| formula | symmetry | case | functional | remark | result | measured |
|---|---|---|---|---|---|---|
| CuCd2InSe4 | Cm | - | DFT-HSE06 | - | calculated band-gap energy 0.70 eV | CuCd2InSe4 (alloy, F-43m): band gap = 1.05 eV |
| C₂V₅(001) surface | C2/m | - | DFT-r2SCAN | - | WF 4.39 eV | - |
| NiPdP | P-62m | (20-21) surface, no spin | DFT-r2SCAN | - | WF 4.85 eV | - |
| Fe₅GaPt₆(123) surface | Immm | - | DFT-r2SCAN | - | WF 4.88 eV | - |
| yttrium pyrogermanate | C2/m | - | DFT-r2SCAN | - | formation energy from the elements -2.82 eV/atom | - |
| Co₃Ni₅ | P2/m | - | DFT-r2SCAN | - | V/N 10.6 Å^3/atom | - |
| Mg2Ge3O8 | C2/m | - | a hybrid's calculation of manganese's light (HSE06 ΔSCF on r2SCAN+U's structure, scaled to measurement) | - | Mn²⁺ emission energy 1.776 eV | - |
| CdPb₇Sn₈Te₁₆ | Cm | - | HSEsol | - | net magnetic moment μ 0.00 μB/atom | - |
| La₂OSb(001) surface | P4/nmm | - | DFT-r2SCAN | - | WF 1.82 eV | - |
| olivine-type CaGaO₄Y | - | - | DFT-r2SCAN | - | electronic contribution to the dielectric constant from r2SCAN 3.42 | - |
| Ag₄Sr₃Zn₄ | Immm | neutral Sr vacancy defect, Sr-rich regime | DFT-r2SCAN | - | formation enthalpy 2.38 eV | - |
| Ba2Be2P3 | C2/m | - | r2SCAN+rVV10 | - | elongation of the Wulff polyhedron 1.12; flatness of the equilibrium crystal habit 1.261; Wulff area fraction of the main facet family 36 %; ⟨γ⟩_Wulff 0.63 J/m^2; E_f of a 5 nm nanoparticle -0.771 eV/atom; equilibrium morphology sphericity 0.91 | - |
| CdCu₂S₂SiTe₂(001) surface | Fmm2 | - | DFT-r2SCAN | may be polar | E_surf 0.70 J/m^2 | - |
| Ca₂Co₃O₈ | C2/m | - | DFT-PBEsol | - | ρ_calc 4.50 g cm⁻³; decomposition energy (negative if stable) -6 meV per atom | - |
| tricalcium aluminate | I4/mmm | - | DFT-r2SCAN | - | ρ_calc 3.56 g cm⁻³; decomposition energy (negative if stable) 42 meV per atom; crystal binding energy relative to isolated atoms 6.02 eV/atom | Ca3Al2O6 (cubic, Pa-3): density = 3 g/cm³ (theoretical) |
| In₂Se₄Sn | Cc | - | DFT-HSE06 | - | calculated band-gap energy 1.86 eV | - |
| SrSb2O4 | C2/m | - | G0W0@r2SCAN | - | calculated E_g (G0W0) 4.78 eV | - |
| C₁₆RhW₁₅ | Fmm2 | - | DFT-r2SCAN | - | formation energy from the elements -0.10 eV/atom | - |
| O₈Sn₃Sr₂ | P6₃mc | - | r2SCANh | - | V/N 15.4 Å^3/atom | - |
| Ni₄Os₃ | I4/mmm | - | DFT-r2SCAN | - | formation energy from the elements 0.17 eV/atom | - |
| ThNiSn | F-43m | - | r2SCANh | - | V/N 23.4 Å^3/atom | volume = 23.31 Å³/atom (diffraction) |
| Cd₇Cu₁₆S₁₆Sn₈Te₁₆W | Cm | - | r2SCAN+rVV10 | - | formation energy from the elements -0.29 eV/atom | - |
| Ca₂INaO₆ | P2₁/c | - | r2SCAN+rVV10 | - | formation energy from the elements -2.08 eV/atom | - |
| O₂RbSc | P6₃/mmc | - | DFT-r2SCAN | - | ρ_calc 4.61 g cm⁻³; decomposition energy (negative if stable) -27 meV per atom; crystal binding energy relative to isolated atoms 5.55 eV/atom | - |
| Mo₂Nb₅Ta₅(101̄) surface | C2/m | - | DFT-r2SCAN | - | E_surf 2.72 J/m^2 | - |
| Ag₁₆Cu₈O₃₂P₇Pt | P1 | - | DFT-r2SCAN | the magnetic order is undecided | largest atomic magnetic moment 0.42 μB; net magnetization 0.01 T; energy change from FM to the most stable non-FM ordering 0.0 meV per magnetic atom | - |
| GdTaO4 | P2/c | - | DFT-r2SCAN | - | formation energy from the elements -3.51 eV/atom | - |
| FeGdSi | P4/nmm | - | DFT-r2SCAN | - | incompressibility 84 GPa | - |
| Ag₂CdGa₂S₈Zn₃(011) surface | P1 | - | DFT-r2SCAN | - | E_surf 0.37 J/m^2 | - |
| B₈O₂₃Sb₈Sr₂₄Te | Amm2 | - | r2SCANh | - | net magnetic moment μ 0.00 μB/atom | - |
| ilmenite-type MnO₃Zn | - | - | DFT-r2SCAN | - | ρ_calc 5.75 g cm⁻³; decomposition energy (negative if stable) 8 meV per atom; crystal binding energy relative to isolated atoms 4.53 eV/atom | - |
| Co₈Ge₈RhTe₇ | P1 | - | DFT-HSE06 | - | calculated band-gap energy 0.34 eV | - |